Computed values

Task: estimate the HSE06 result for a neutral Cr vacancy (VCr) in Ta2CrB6 (tantalum chromium boride) [#191] (36-atom cell, from the pure elements) (remark: doubtful: it includes the strain energy of another functional's geometry).
Answer: formation energy 0.94 eV

Q: What does r2SCAN give for a substitutional Ge impurity at the Si site (GeSi) (site 1 of 2) in CaLaAg4Si4 (calcium lanthanum silver silicide) [#123] (1 in 16)?
A: The density of states within about 0.4 eV of the Fermi level is 0.267 states/eV per atom.

Q: What does r2SCAN give for the (11-20) surface of CsGaBiH [P3m1] (13.6 Å film)?
A: The ionization potential is 3.66 eV.

Q: What does LDA give for a thin film exposing the (11-20) face of AuBi2As (gold bismuth arsenide) (about 10 Å thick (on the ordered crystal's own axes), with Cu for the outermost Au) (remark: doubtful)?
A: The density of states within about 0.2 eV of the Fermi level is 0.460 states/eV per atom.

Task: estimate the HSE06 result for a substitutional La impurity at the Y site (LaY) in YCuSi (yttrium copper silicide) [#194] (1 in 8).
Answer: substitution energy 0.33 eV

Q: What does PBEsol give for the (010) surface of Zr2Ti3RuN6 [C2/m] (9.2 Å film)?
A: The theoretical band gap is 0.00 eV.

Q: What does r2SCAN give for a substitutional Bi impurity at the Sn site (BiSn) in intermetallic MoRh6Sn [#123] (1 in 4)?
A: The substitution energy is 1.25 eV.

Q: What does BEEF-vdW give for the (001) surface of Zr2IrP [P21/m] (14.1 Å film) (remark: doubtful: it includes the strain energy of another functional's geometry)?
A: The surface energy is 1.85 J/m².

Q: What does vdW-DF give for the (100) surface of CaRuAsF [P4/nmm] (8.1 Å film)?
A: The work function is 3.48 eV.

Q: What does optB88-vdW give for the (101) surface of BaGaSbF [P4/nmm] (8.3 Å film)?
A: The electron affinity is 3.64 eV.

Q: What does HSE06 give for the (110) surface of RhCo4Ga5 [P4/mmm] (6.1 Å film) (remark: doubtful)?
A: The net magnetic moment is 0.67 μB per atom.

Task: estimate the MS1 result for a two-dimensional crystal of GaS (gallium(II) sulfide) [#12] (3 layers).
Answer: theoretical smallest direct gap 2.516 eV
As measured, bulk GaS (P63/mmc) has a smallest direct gap of 2.92 eV (modulated reflectance at room temperature).

Task: estimate the r2SCAN result for a neutral La vacancy (VLa) (next to 4 Bi and 8 La) in intermetallic La6AlBi [#123] (32-atom cell).
Answer: mean outward shift of the defect site's first shell of neighbours -0.081 Å and largest shift of a host atom 0.141 Å

Q: What does HSE06 give for a neutral Nb vacancy (VNb) (site 2 of 3) in Ta2Nb3C2N3 [#156] (40-atom cell)?
A: The density of states within about 0.4 eV of the Fermi level is 0.310 states/eV per atom.

Q: What does LDA give for intermetallic BaPd2Au [#166]?
A: The volume is 23.1 Å³ per atom.

Q: What does Stillinger-Weber (force field) give for ordered Hg0.4Zn0.6Te [#160] (remark: without LO-TO splitting)?
A: The highest zone-center phonon frequency is 270 cm⁻¹.

Task: estimate the HSE06 result for a LiCe2O3H(100) slab [#71] (6.9 Å film) (remark: doubtful).
Answer: electron affinity 1.68 eV

Task: estimate the HSE06 result for In substituting for Zr in SrZrO3 [Pnma] (1 in 8) (remark: doubtful: it includes the strain energy of another functional's geometry).
Answer: substitution energy 8.84 eV

Q: What does HSE06 give for an intermetallic BaHg2(110) slab [#74] (10.8 Å film)?
A: The density of states within about 0.2 eV of the Fermi level is 0.617 states/eV per atom.

Q: What does HSE06 give for Pb substituting for Ca in CaF2 [Pnma] (1 in 8)?
A: The theoretical widest gap near the Fermi level is 7.420 eV and the theoretical gap between filled and empty levels is 7.420 eV.
Measurements on undoped CaF2 (Fm-3m) find a band gap of 12.0 eV (298 K).

Task: estimate the HSE06 result for a neutral O interstitial in AgIn2 [Fm-3m] (24-atom cell, Ag-rich) (remark: doubtful: it includes the strain energy of another functional's geometry).
Answer: formation energy -0.58 eV

Q: What does r2SCAN give for a CuGa2AsSe2(010) slab [#36] (6.8 Å film)?
A: The theoretical band gap is 1.21 eV.

Task: estimate the HSE06 result for neutral Ta on the Zr site (TaZr) in a sheet of Zr2TaSe6 (zirconium tantalum selenide) (36-atom cell, from the pure elements) (remark: doubtful: it includes the strain energy of another functional's geometry).
Answer: formation energy 1.99 eV

Q: What does r2SCAN+rVV10 give for CuNiZn2Si (copper nickel zinc silicide) [#10]?
A: The volume is 13.1 Å³ per atom.

Q: What does PBEsol give for a neutral In vacancy (VIn) (site 1 of 2) in Y3Sc2In3N8 (yttrium scandium indium nitride) [#12] (32-atom cell) (remark: doubtful: the moment doesn't fit the electron count, so bands are partly filled on this k-mesh)?
A: The net spin moment of the cell is 1.594 μB and the largest spin moment on one atom is 0.251 μB.

Task: estimate the PBEsol result for VMo2CrN4 [P-6m2].
Answer: lowest optical phonon at the zone centre (negative if imaginary) 132.6 cm⁻¹

Q: What does r2SCAN give for a substitutional Y impurity at the La site (YLa) (site 3 of 4) in intermetallic La9InAl2 [#123] (1 in 18)?
A: The lattice constant a is 4.984 Å, the lattice constant c is 15.15 Å, the mean distance from the doped site to its 12 nearest neighbours is 3.499 Å and the change in volume per atom is -0.534 %.

Task: estimate the PBEsol result for neutral O at an interstitial site (O_i) in PBr5 (phosphorus pentabromide) [#57] (48-atom cell).
Answer: largest shift of a host atom 0.387 Å

Q: What does r2SCAN give for a neutral Pd interstitial in LuPdAs [P31m] (27-atom cell, from the pure elements)?
A: The formation energy is 2.53 eV.

Q: What does PBEsol give for NbCrPt14 [P-1]?
A: The density is 19.96 g/cm³, the mean distance to the nearest neighbour is 2.717 Å, the lattice constant a is 4.799 Å, the lattice constant b is 7.295 Å, the lattice constant c is 7.333 Å and the mean distance from Nb to its 12 nearest neighbours is 2.753 Å.

Task: estimate the r2SCAN result for a Pb4SSe2Te(110) slab [#123] (15.4 Å film).
Answer: ionization potential 4.41 eV

Task: estimate the r2SCAN result for intermetallic Sc3RuCo2Sn3 [#189].
Answer: theoretical band gap 0.00 eV